At the revTPSS level, CrB-type YSi shows a heat of formation of -1.0 eV per atom. Measurements on YSi (Cmcm) find a formation enthalpy of -0.698 eV/atom (298 K).
At the SCAN level, w-InN shows a calculated VBM–CBM gap of 0.0 eV. In the lab, it shows a band gap of 0.69 eV (wurtzite, 298 K).
According to HSE06, orthorhombic CsLu7S11 [Cmce, No. 64] (structure relaxed with r2SCAN+rVV10) has a calculated VBM–CBM gap of 2.8 eV.
At the AM05 level, half-Heusler LuPtBi shows a lattice parameter a of 6.582 Å. Experiment gives it a = 6.586 Å (295 K, powder X-ray diffraction refinement).